{"compound": "RuHfCu2S5", "space_group": "P2_1/c", "method": "r²SCAN+rVV10", "crystallographic density Dx [g/cc]": 5.87, "formation energy with respect to competing phases [meV per atom]": 86, "crystal binding energy relative to isolated atoms [eV per atom]": 4.96, "DOS at the Fermi level [per eV per atom]": 0.35}
{"compound": "Mn2CuAl", "space_group": "P4/mmm", "method": "r²SCAN", "magnetization M [μB/atom]": 0.00}
{"compound": "Hf2TaC2N", "space_group": "P-3m1", "method": "r²SCAN", "magnetization M [μB/atom]": 0.00}
{"compound": "PdIrMn2", "space_group": "I4/mmm", "method": "r²SCAN", "crystallographic density Dx [g/cc]": 11.96, "formation energy with respect to competing phases [meV per atom]": 177, "crystal binding energy relative to isolated atoms [eV per atom]": 4.75, "DOS at the Fermi level [per eV per atom]": 0.51}
{"compound": "AlMn2C", "space_group": "P6_3/mmc", "method": "r²SCAN", "magnetization M [μB/atom]": 0.00}
{"compound": "iron ditelluride", "space_group": "Pnma", "system": "(3 0 1) surface plane, nonmagnetic calculation", "method": "r²SCAN+rVV10", "work function Φ [eV]": 5.08}
{"compound": "Al2MgTe4", "space_group": "I-4", "method": "r²SCAN+rVV10", "magnetization M [μB/atom]": 0.00}
{"compound": "Nb5FeO14", "space_group": "P-1", "method": "r²SCAN", "crystallographic density Dx [g/cc]": 4.61, "formation energy with respect to competing phases [meV per atom]": 35, "crystal binding energy relative to isolated atoms [eV per atom]": 6.54}
{"compound": "ZnBe2Si3N6", "space_group": "Pm", "method": "DD-RSH-CAM with spin-orbit coupling", "calculated difference between the lowest direct and fundamental band gaps (E_dir − Eg) in DD-RSH-CAM [eV]": 0.24}
{"compound": "ZrAl2N3", "space_group": "Immm", "method": "r²SCAN", "crystallographic density Dx [g/cc]": 5.28, "formation energy with respect to competing phases [meV per atom]": 411, "crystal binding energy relative to isolated atoms [eV per atom]": 5.87, "DOS at the Fermi level [per eV per atom]": 0.14}
{"compound": "Pd3AgGe", "space_group": "P4/nmm", "method": "r²SCAN", "crystallographic density Dx [g/cc]": 10.21, "formation energy with respect to competing phases [meV per atom]": 25, "crystal binding energy relative to isolated atoms [eV per atom]": 4.15, "DOS at the Fermi level [per eV per atom]": 0.28}
{"compound": "GaAg2BO4", "space_group": "P-1", "method": "r²SCAN", "crystallographic density Dx [g/cc]": 6.67, "formation energy with respect to competing phases [meV per atom]": 61, "crystal binding energy relative to isolated atoms [eV per atom]": 4.76}
{"compound": "CdOsSc2", "space_group": "Pm-3m", "method": "r²SCAN+rVV10", "enthalpy of formation [eV per atom]": -0.44}
{"compound": "MnSr2BaPHF4", "space_group": "R3m", "method": "r²SCAN", "maximum on-site magnetic moment [Bohr magnetons]": 3.36, "μ0M [T]": 0.00, "energy of the lowest non-ferromagnetic order relative to the ferromagnetic state [meV per magnetic atom]": -155}
{"compound": "MgGeBi2", "space_group": "I-42d", "system": "(110) surface", "method": "r²SCAN+rVV10", "surface formation energy [J/m2]": 0.50}
{"compound": "Fe4CoAl5", "space_group": "P4/m", "system": "double counting: fixed, bands: pbesol, kelvin: 600", "method": "PBEsol+DMFT at 600 K with a fixed double counting, paramagnetic", "DMFT bandgap Eg in the PM phase [eV]": 0.0, "ratio of the DMFT effective mass to the band mass": 2.80, "Sommerfeld coefficient γ per formula unit from DMFT [mJ/(mol K²)]": 66.9, "DMFT long-time local moment along one axis in the paramagnetic state, maximum over sites [Bohr magnetons]": 1.06, "max. local √⟨m_z²⟩ (DMFT) [Bohr magnetons]": 1.90}
{"compound": "SnTlPm3Sr3N2", "space_group": "R-3m", "method": "r²SCAN+rVV10", "shear modulus G [GPa]": 50, "modulus of elasticity [GPa]": 119}
{"compound": "BaMgO2", "space_group": "P3121", "method": "r²SCAN+rVV10", "compression modulus [GPa]": 89}
{"compound": "silica", "space_group": "Pnma", "method": "r²SCAN", "crystallographic density Dx [g/cc]": 2.88, "formation energy with respect to competing phases [meV per atom]": 183, "crystal binding energy relative to isolated atoms [eV per atom]": 6.29, "experimental value": "SiO2 (amorphous, fused quartz fiber): density = 2.2 g/cm³; SiO2 (phase not stated): cohesive energy = 433 kcal/mol, or 6.26 eV per atom"}
{"compound": "RhNiFe4", "space_group": "P4/mmm", "method": "r²SCAN", "shear modulus G [GPa]": 49, "modulus of elasticity [GPa]": 136}
{"compound": "Pt4Cr2Si", "space_group": "I4/mmm", "method": "r²SCAN", "magnetization M [μB/atom]": 0.00}
{"compound": "PdCo4Mn3", "space_group": "Amm2", "method": "r²SCAN", "crystallographic density Dx [g/cc]": 8.37, "formation energy with respect to competing phases [meV per atom]": 100, "crystal binding energy relative to isolated atoms [eV per atom]": 4.24, "DOS at the Fermi level [per eV per atom]": 0.33}
{"compound": "Ba4Lu2O10", "space_group": "P-1", "method": "HSE06", "calculated E_gap [eV]": 4.66}
{"compound": "magnesium molybdate", "space_group": "F-43m", "method": "r²SCAN", "calculated E_gap [eV]": 4.87, "experimental value": "MgMoO4 (C2/m): band gap = 4.97 eV (single crystal, optical absorption edge)"}